Calculated properties

At the r2SCAN, from the elastic constants level, antifluorite magnesium germanide [Fm-3m] shows a polycrystalline longitudinal sound velocity of 6.25 km s⁻¹, a polycrystalline shear wave velocity v_s of 3.99 km s⁻¹ and an elastic Debye temperature of 469 K. Measurements on it find a Debye temperature of 492 K (from elastic constants measured by sound velocities at 80-300 K).
At the r2SCAN, from the elastic constants level, wolframite-type ScNbO4 [P2/c] shows a polycrystalline longitudinal sound velocity of 7.53 km s⁻¹, a polycrystalline shear wave velocity v_s of 3.79 km s⁻¹ and an elastic Debye temperature of 552 K.
At the r2SCAN+rVV10, from the elastic constants level, cubic PtGeTe [P213] shows a polycrystalline longitudinal sound velocity of 4.63 km s⁻¹, a polycrystalline shear wave velocity v_s of 2.68 km s⁻¹ and an elastic Debye temperature of 322 K.
According to r2SCAN+rVV10, from the elastic constants, orthorhombic titanium diphosphide [Pnma] has a polycrystalline longitudinal sound velocity of 7.95 km s⁻¹, a polycrystalline shear wave velocity v_s of 4.80 km s⁻¹ and an elastic Debye temperature of 652 K.
According to r2SCAN, from the elastic constants, tetragonal HfPd2 [I4/mmm] has a polycrystalline longitudinal sound velocity of 4.24 km s⁻¹, a polycrystalline shear wave velocity v_s of 1.85 km s⁻¹ and an elastic Debye temperature of 239 K.